First-principles data

compound & symmetry & case & lab value & theory & calculated band gap [eV] \\
\hline
InS & P6$_{3}$/mmc, hexagonal & 2D sheet, number of layers: 1 & bulk InS (Pnnm): band gap = 1.9 eV (single crystal, 300 K, optical measurements) & GLLB-SC & 3.27 \\